DFT-PBEsol run on Sb4Te4Se3S in No. 1, -1% uniaxial strain along [010] finished: unit-cell parameter a = 7.281 Å, cell parameter along the b axis = 7.513 Å, lattice parameter c = 7.810 Å, calculated density = 6.105 g/cm3, mean distance to the closest neighbouring atom = 2.648 Å, shortest bond length from Se to its first coordination sphere = 2.589 Å
r²SCAN+D3(BJ) run on C5H5NO3S in P21/c, at 6 GPa finished: unit-cell parameter a = 4.814 Å, cell parameter along the b axis = 14.18 Å, lattice parameter c = 7.534 Å, calculated density = 2.202 g/cm3, mean distance to the closest neighbouring atom = 1.191 Å, shortest bond length from C to its first coordination sphere = 1.070 Å; vs observed: C5H5NO3S (P21/c): a = 5.428 Å (single crystal, 298 K, single-crystal X-ray diffraction, on the paper's own axes)
DFT-r2SCAN run on MgIrAgIn in No. 111 finished: unit-cell parameter a = 6.242 Å, lattice parameter c = 7.007 Å, calculated density = 10.69 g/cm3, mean distance to the closest neighbouring atom = 2.785 Å
DFT-HSE06 run on Cs2CaZn2S4 in No. 12, -1% uniaxial strain along [010] finished: unit-cell parameter a = 15.63 Å, cell parameter along the b axis = 4.021 Å, lattice parameter c = 8.114 Å, calculated density = 3.877 g/cm3, mean distance to the closest neighbouring atom = 2.646 Å, shortest bond length from Zn to its first coordination sphere = 2.287 Å
DFT-r2SCAN run on CuAg5Sn2 in No. 6, -1% uniaxial strain along [001] finished: unit-cell parameter a = 5.126 Å, cell parameter along the b axis = 4.758 Å, lattice parameter c = 5.918 Å, calculated density = 9.668 g/cm3, mean distance to the closest neighbouring atom = 2.880 Å, shortest bond length from Ag to its first coordination sphere = 2.841 Å
DFT-r2SCAN run on Ba3Mn2FeO9 in No. 156, -1.5% biaxial strain in the (0001) plane finished: unit-cell parameter a = 5.480 Å, lattice parameter c = 6.866 Å, calculated density = 6.711 g/cm3, mean distance to the closest neighbouring atom = 2.056 Å, shortest bond length from Fe to its first coordination sphere = 1.907 Å, maximum first-shell Fe–neighbour separation r_max = 2.061 Å
DFT-r2SCAN run on Cu2HgGeSe3Te in Cm finished: unit-cell parameter a = 8.357 Å, cell parameter along the b axis = 8.326 Å, lattice parameter c = 6.983 Å, calculated density = 6.465 g/cm3, mean distance to the closest neighbouring atom = 2.467 Å
HSE06+D3 run on C4H8N2O3 in P21, at 3 GPa finished: unit-cell parameter a = 4.920 Å, cell parameter along the b axis = 6.300 Å, lattice parameter c = 7.871 Å, calculated density = 1.804 g/cm3, mean distance to the closest neighbouring atom = 1.111 Å, shortest bond length from O to its first coordination sphere = 1.244 Å; vs observed: C4H8N2O3 (P21): a = 5.062, b = 6.7, c = 8.054 Å (single crystal, 90 K, single-crystal X-ray diffraction, on the paper's own axes)
HSE06+D3 run on Cl in No. 64 finished: unit-cell parameter a = 6.753 Å, cell parameter along the b axis = 4.447 Å, lattice parameter c = 8.412 Å, calculated density = 1.864 g/cm3, mean distance to the closest neighbouring atom = 1.971 Å, shortest bond length from Cl to its first coordination sphere = 1.971 Å; vs observed: a = 6.18, b = 4.417, c = 8.171 Å (55 K, diffraction, on the paper's own axes), density 2.038 g/cm³ (solid, solid at melting point)
DFT-r2SCAN run on Sc3Ti5N8 in No. 166 finished: unit-cell parameter a = 6.116 Å, lattice parameter c = 15.04 Å, calculated density = 4.973 g/cm3, mean distance to the closest neighbouring atom = 2.145 Å
DFT-r2SCAN run on WPdNi2Ge2 in No. 99 finished: unit-cell parameter a = 3.614 Å, lattice parameter c = 6.228 Å, calculated density = 11.29 g/cm3, mean distance to the closest neighbouring atom = 2.421 Å
DFT-PBEsol run on Ag4Co in No. 72 finished: unit-cell parameter a = 5.469 Å, cell parameter along the b axis = 12.45 Å, lattice parameter c = 4.654 Å, calculated density = 10.28 g/cm3, mean distance to the closest neighbouring atom = 2.586 Å, shortest bond length from Ag to its first coordination sphere = 2.591 Å